formula	symmetry	case	method	remark	formation energy from the elements [eV/atom]	measured
ordered Hf0.5Zr0.5S1.5Te0.5	P3m1	-	MS-PBEl	doubtful: it includes the strain energy of another functional's geometry	-1.4	-
NiRuCoSi6	P3m1	-	OFR2	-	-0.4	-
B2 CuPd	-	-	RPA@r2SCAN	doubtful: it includes the strain energy of another functional's geometry	-0.2	formation enthalpy -25.3 kJ/mol
VCsSb	P4/nmm	-	DFT-LDA	doubtful: it includes the strain energy of another functional's geometry	-0.1	-
ordered Sb4Se0.5S2.5	C2/m	-	MACE-MPA-0 (machine-learned potential)	doubtful: it includes the strain energy of another functional's geometry	-0.1	-
NaHF2	R-3m	-	DFT (r2SCAN)	-	-2.4	formation enthalpy -920.5 kJ/mol (298.15 K, evaluated thermochemical table)
AgAuCl4	C2/m	-	PBEsol+D3(BJ)	doubtful: it includes the strain energy of another functional's geometry	-0.4	-
Ni3CaSi2	P6/mmm	-	DFT-LDA	doubtful: it includes the strain energy of another functional's geometry	-0.7	-
HfBa2OS3	Immm	-	DFT-LDA	doubtful: it includes the strain energy of another functional's geometry	-2.5	-
MgHfF6	P-31c	-	SCAN	doubtful: it includes the strain energy of another functional's geometry	-4.0	-
Bi2CN2O2	P6_3/mmc	-	SCAN	-	-0.5	-
AlTaTi2	P4/mmm	-	mBEEF	-	-0.2	-
InSn2AgTe4	Imma	Imma order with 46% unlike pairs	DFT (r2SCAN)	-	-0.3	-
Zn6MgTe7	R3m	-	PET-MAD-S 1.6+D3(BJ) (machine-learned potential)	-	-0.6	-
AlInSe3	Cmc2_1	-	rev-vdW-DF2	-	-0.7	-
PtSeTe	P63mc	-	r2SCAN+D3(BJ)	-	-0.1	-
ordered Sn2.5Si1.5Pb	Imm2	-	DFT (r2SCAN)	-	0.2	-
Ca2SnSe4	Cmmm	-	DFT (PBEsol)	-	-1.3	-
Y2LaCaTe4	Imma	Imma order with 62% unlike pairs	DFT (PBEsol)	-	-1.5	-
Sn2AuNi3	P6/mmm	P6/mmm order with 33% unlike pairs	MACE-MPA-0 (machine-learned potential)	-	-0.1	-
HfTiCoIn	P4mm	-	DFT (r2SCAN)	doubtful: it includes the strain energy of another functional's geometry	-0.3	-
Sc4Au3Zn	P4/mmm	-	DFT-LDA	doubtful: it includes the strain energy of another functional's geometry	-0.8	-
Pb4MgSSe4	I4/m	-	PET-OMAD-S (machine-learned potential)	-	-0.7	-
VS2	P6_3mc	-	PET-OMAD-S (machine-learned potential)	doubtful: it includes the strain energy of another functional's geometry	-1.0	-
ScSiTe3	R-3	-	DFT-LDA	doubtful: it includes the strain energy of another functional's geometry	-0.6	-
Y6LuGaO	F-43m	-	SevenNet-0 (machine-learned potential)	-	-0.7	-
Ga5Al2P4Sb3	R3m	-	MACE-MPA-0 (machine-learned potential)	-	-0.3	-
InSbSeTe2	R3m	-	rev-vdW-DF2	-	-0.3	-
MnSrSeO6	P312	-	DFT (r2SCAN)	-	-1.8	-
Mo3Ti	Immm	-	BEEF-vdW	doubtful: it includes the strain energy of another functional's geometry	-0.1	-
Ti2ZrGeO8	Cm	-	DFT-LDA	doubtful: it includes the strain energy of another functional's geometry	-3.1	-
Cu3PTe4	P-43m	-	DFT (PBEsol)	-	0.0	-